crystal, space group, case, functional, result, expt.
TaHf3N4, Pmm2, -, r2SCAN+SOC, density of states within about 0.4 eV of the Fermi energy 0.307 states/eV per atom, -
As3Se2, R-3m, "neutral Se vacancy (VSe), 35-atom cell", r2SCAN+D3(BJ), density of states within about 0.4 eV of the Fermi energy 0.337 states/eV per atom, -
SnZnRh, F-43m, -, HSE06, density of states within about 0.4 eV of the Fermi energy 0.378 states/eV per atom, -
MoTiS2Se2, P3m1, "Br replacing S (BrS) (next to 3 Ti), 1 in 8", HSE06+D3(BJ), density of states within about 0.4 eV of the Fermi energy 0.233 states/eV per atom, -
CuPd2La2, Immm, -, r2SCAN, density of states within about 0.4 eV of the Fermi energy 0.714 states/eV per atom, -
CuZr2Ge4, Cmcm, "Si replacing Ge (SiGe) (site 3 of 4), 12.5% Si", OFR2, density of states within about 0.4 eV of the Fermi energy 0.297 states/eV per atom, -
Pd6BaSb4, P-6m2, "neutral Sb vacancy (VSb) (6-fold site), 33-atom cell", r2SCAN+D3(BJ)-ATM, density of states within about 0.4 eV of the Fermi energy 0.463 states/eV per atom, -
Ti5Se4, I4/m, "La substituting for Ti (7-fold site), 20% La", BEEF-vdW, density of states within about 0.4 eV of the Fermi energy 0.959 states/eV per atom, -
quaternary Heusler CoFeMnSi, -, -, PBEsol, "density of states within about 0.4 eV of the Fermi energy 0.650 states/eV per atom; near-E_F spin polarization 83.30 %; largest on-site spin moment 2.576 Bohr magnetons; magnetocrystalline anisotropy per atom (positive favours an easy axis over an easy plane) 0.000 meV per atom; volumetric magnetocrystalline anisotropy K_mc (positive for easy axis, negative for easy plane) 0.000 MJ/m³; local orbital moment on the most magnetic species 0.013 Bohr magnetons", "ordered moment = 2.22 μB (polycrystal, for Mn, 295 K, XMCD sum rules)"
RuSb, Pnma, "(010) surface, 7.6 Å film", r2SCAN, density of states within about 0.4 eV of the Fermi energy 0.993 states/eV per atom, -
Al3AgAu4Ca2, C222, "In replacing Au (InAu) (site 2 of 3), 1 in 12", vdW-DF2, density of states within about 0.4 eV of the Fermi energy 0.429 states/eV per atom, -
ZnY8Te4Se3, R-3m, "neutral Te vacancy (VTe) (site 1 of 2), 32-atom cell", PBEsol, density of states within about 0.4 eV of the Fermi energy 0.546 states/eV per atom, -